At the HSE06+D3(BJ) level, TeSe2 (space group R-3m, No. 166) (biaxially strained by +1% in the (0001) plane) shows a calculated smallest direct gap of 0.339 eV.
According to WC, Cu2Ga2SSe3 (space group C2) has a calculated smallest direct gap of 0.252 eV. In the lab, CuGaS0.5Se1.5 (alloy, I-42d) shows a band gap of 1.87 eV (experimental value quoted from Samanta).
According to DD-r2SCANH, InAl4P5 (space group I-4m2) has a calculated smallest direct gap of 2.546 eV.
According to HISS, HgZn4Se3Te2 (space group R3m, No. 160) has a calculated smallest direct gap of 0.750 eV and a hole mass (harmonic mean over directions) of 0.270 m_e.
According to DFT (r2SCAN), NaAg3TiS4 (space group P-43m, No. 215) has a calculated smallest direct gap of 2.069 eV.
According to evGW0@r2SCAN, BSi2As (space group I-42d, No. 122) ((001) in-plane biaxial strain of +1.5%, no out-of-plane cell relaxation) has a calculated smallest direct gap of 0.683 eV.
At the hybrid DFT (HSE06) level, SrIn2SnO6 (space group R3, No. 146) (in the unit cell of CaIn2SnO6) shows a calculated smallest direct gap of 3.385 eV.
According to hybrid DFT (HSE06), MgZn3S4 (space group P-43m) (on the lattice of Zn3CdS4) has a calculated smallest direct gap of 3.445 eV. In experiments on Zn0.75Mg0.25S (alloy, P63mc), the band gap is 3.95 eV (film, 300 K, optical transmission).
According to hybrid DFT (HSE06), SrSc2TiO6 (space group P-3m1, No. 164) has a calculated smallest direct gap of 3.506 eV.
According to HISS, Sr2CaSbBr2Cl (space group P4/mmm, No. 123) has a calculated smallest direct gap of 2.541 eV.
According to DFT (r2SCAN), LiCuSc2Se4 (space group I-42m, No. 121) (+3.6% [100]/[001] shear strain) has a calculated smallest direct gap of 1.758 eV.
At the GW (G0W0 from HSE06) level, KIrS2 (space group R3m, No. 160) shows a calculated smallest direct gap of 2.601 eV.
At the HSE12s level, SrHgF4 (space group P4/mmm, No. 123) (in the unit cell of CaHgF4) shows a calculated smallest direct gap of 5.029 eV and a median energy of the optical transitions of 15.46 eV.
According to GW (G0W0 from r2SCAN), K2Cd2OSe2 (space group C2/m, No. 12) (biaxially strained by +3% in the (010) plane) has a calculated smallest direct gap of 2.410 eV.
According to hybrid DFT (HSE06), BaPdO3 (space group P63mc) has a calculated smallest direct gap of 3.534 eV.
At the DD-r2SCANH level, ZnSiN2 (space group R-3m, No. 166) (uniaxial [0001] strain of +1%) shows a calculated smallest direct gap of 4.585 eV.
At the hybrid DFT (HSE06) level, Te (space group R-3, No. 148) (external pressure of 0.5 GPa) shows a calculated smallest direct gap of 1.328 eV. In experiments on Te (trigonal, P3121) at ambient pressure, the band gap is 0.32 eV (quoted from earlier literature).
At the hybrid DFT (HSE06) level, K2NaPO4 (space group I-4, No. 82) (in the unit cell of K2NaSbO4) shows a calculated smallest direct gap of 5.044 eV.
According to DFT (LDA), ZnAgGaTe3 (space group Cm, No. 8) (remark: doubtful: the gap is so narrow that the bands may be crossed or inverted) has a calculated smallest direct gap of 0.059 eV.
At the PBEsol+D3(BJ) level, akimotoite (MgSiO3) (uniaxial [0001] strain of +4.5%, laterally clamped) shows a calculated smallest direct gap of 5.701 eV. Measurements on unstrained MgSiO3 (enstatite, Pbca) find a band gap of 8.8 eV (300 K, normal-incidence specular reflectance).
At the vdW-DF3-opt1 level, Cu2AlBSe4 (space group I-4, No. 82) (uniaxial [001] strain of -1.5%) shows a calculated smallest direct gap of 1.327 eV.
At the DFT (PBEsol) level, HgAlSeI (space group P3m1, No. 156) (remark: doubtful: it relaxed to a cell whose proportions differ from the given one's by over 8%) shows a calculated smallest direct gap of 0.924 eV.
According to DSH, PdSeO4 (space group C2/c) (on the lattice of PdSO4) has a calculated smallest direct gap of 5.375 eV.
At the HISS level, Al2Tl2SSe3 (space group P3m1) (-3% biaxial strain in the (0001) plane) shows a calculated smallest direct gap of 1.637 eV, an energy relative to the unstrained cell of 17.82 meV/atom and a mean in-plane stress, positive in tension of -4.407 GPa.